First-principles data

HSE06@PBE run on rhombohedral ordered ZnS0.5Se0.5 (space group R3m) finished: calculated smallest direct gap = 2.371 eV
GGA-PBE run on (11-20)-oriented rhombohedral As2 B1 Ga1 surface (space group R3m), 3.7 Å thick film finished: calculated smallest direct gap = 1.396 eV
HSE06@PBE run on t-zirconium dioxide finished: calculated smallest direct gap = 6.155 eV; vs experimental value: ZrO2 (tetragonal, P42/nmc): smallest direct gap 5.87 eV (film, nanostructure, 5 nm layers in Al2O3 nanolaminate, Al2O3 absorption subtracted, optical transmission and reflection)
HSE06@PBE run on LaOBiS2 (space group P4/nmm), sheet, 2 layers finished: calculated smallest direct gap = 1.014 eV; vs experimental value: bulk LaOBiS2 (tetragonal layered, CeOBiS2 type, P4/nmm): band gap 1.0 eV (powder, diffuse reflectance)